DFT results

- MnFeCoNi [R3m]: PET-OMat-S (machine-learned potential) C44 89.75 GPa, νH -0.321, vL (polycrystal) 4.092 km s⁻¹, transverse sound velocity vt of the polycrystalline aggregate 3.226 km s⁻¹, Debye temperature from elastic wave velocities 463.7 K [experiment: MnFeCoNi (Fm-3m): Poisson's ratio 0.22 (polycrystal)]
- Hf₄N₃ [C2/m], -3% biaxial strain in the (001) plane: DFT-LDA calculated Eg 0.00 eV
- Ba₅CuZn₄ [P4/mmm]: WC calculated Eg 0.00 eV
- FeNi3 [I4/mmm]: DFT (PBEsol) D_calc 9.099 g/cm3, mean NN distance 2.463 Å, unit-cell parameter a 3.483 Å, unit-cell parameter c 6.976 Å, average distance from the Ni site to its 12 nearest neighbors 2.464 Å
- Mg₂Ni₂Al [Immm], +2.25% shear strain between [001] and [100]: r2SCAN meta-GGA calculated Eg 0.00 eV
- orthorhombic KAlO₂: r2SCAN meta-GGA (remark: without LO-TO splitting) ω_max(Γ) 925 cm^-1
- ordered In₀.₅Al₁.₅BN₃ [P3m1], at 10 GPa: optB88-vdW calculated Eg 1.25 eV
- Ba₄P₂S [Fd3̄m]: r2SCAN meta-GGA average electron effective mass 0.48 m_0
- C₁₄H₁₂Cl₆Si₂ [P1̄], +0.5% biaxial strain in the (001) plane: r2SCAN+D3(BJ) mean atomic volume 13.2 Å3/atom [experiment: unstrained C14H12Cl6Si2 (P-1): volume 13.78 Å³/atom (293 K, diffraction)]
- Au₆Al [R3̄], at 15 GPa: r2SCAN meta-GGA (remark: doubtful) real refractive index (589 nm) 0.882
- Cr₂TaMoC₄ [Pmm2], Pmm2 order with 44% unlike pairs: r2SCAN meta-GGA DOS near EF (about ±0.4 eV) 0.475 states/eV per atom
- SrCd₂As₂ [P3̄m1]: MACE-MPA-0 (machine-learned potential) formation energy -0.64 eV per atom
- ordered Hf₀.₇₅Zr₀.₂₅SSe [P3̄m1]: rev-vdW-DF2 mean atomic volume 23.5 Å3/atom
- Au₂CuIn [I4/mmm]: r2SCAN meta-GGA DOS near EF (about ±0.2 eV) 0.264 states/eV per atom, average electron speed at the Fermi level 13.95 10⁵ m/s
- K₃Ag₂AuAs₂ [P2₁/m]: HSE06 hybrid DFT energy relative to the C2/m ordering 4.172 meV per atom
- CoPd2Zn [P4mm]: DFT (PBEsol) net magnetization 0.45 μB/atom